Pd5NiHf3Mg3 (Cmm2, orthorhombic), P = 16 GPa
functional: r2SCAN
atomic volume: 15 Å³ per atom

pirquitasite (silver zinc tin sulfide) (I-4, tetragonal)
functional: SevenNet-l3i5 (machine-learned potential)
atomic volume: 24 Å³ per atom

TiSnSeTe3 (P3m1)
functional: LDA
atomic volume: 25 Å³ per atom

Bi2Na2O2SSe (P4mm, tetragonal)
functional: BEEF-vdW
atomic volume: 20 Å³ per atom

lead(II) oxide (PbO) (Fm-3m, cubic)
functional: PET-OMAD-S (machine-learned potential)
atomic volume: 17 Å³ per atom
experiment: PbO (P4/nmm): volume 19.88 Å³/atom (300 K, diffraction)

Cd2SeTe (P3m1)
functional: rMS-RPBEl
atomic volume: 33 Å³ per atom

BiTeF (P3m1, trigonal), +0.8% [11-20] uniaxial strain
functional: HSE06+D3
atomic volume: 26 Å³ per atom

LaSb2O4Br (P4/mmm)
functional: r2SCAN+D3(BJ)
atomic volume: 17 Å³ per atom